1. Na2ThCl6 [P42/mnm]: HSE06 hybrid DFT V/N 30 Å3/atom
2. vanadium molybdenum carbide (VMo2C2) [P-3m1], treated as non-magnetic: r2SCAN meta-GGA V/N 11 Å3/atom
3. potassium bismuth selenide (K2Bi8Se13) [C2/m]: r2SCAN+rVV10 V/N 30 Å3/atom
4. NiV2O6 (nickel metavanadate) [C2/m]: r2SCAN+U V/N 11 Å3/atom; vs observed: NiV2O6 (P-1): volume = 10.88 Å³/atom (diffraction)
5. NaCaAlSi2O7 [Cmm2]: r2SCAN meta-GGA V/N 12 Å3/atom
6. Sr-La-Pt compound SrLaPt [Pmmn]: r2SCAN+rVV10 V/N 37 Å3/atom
7. LiIn11(PF6)12 [P-3m1]: r2SCAN meta-GGA V/N 15 Å3/atom
8. calcium gallium oxide (Ca5Ga6O14) [Cmc21]: r2SCAN meta-GGA V/N 14 Å3/atom
9. Ca-Ni compound CaNi5 [P6/mmm], treated as non-magnetic: r2SCAN meta-GGA V/N 13 Å3/atom
10. Ca2MgAsN [P21/m]: r2SCAN meta-GGA V/N 20 Å3/atom
11. CaFe2O4-type calcium gallate: r2SCAN meta-GGA V/N 10 Å3/atom; vs observed: CaGa2O4 (P21/c): volume = 13.29 Å³/atom (diffraction)
12. lead tin tungsten telluride (Pb8Sn7WTe16) [Cm]: r2SCAN+rVV10 V/N 33 Å3/atom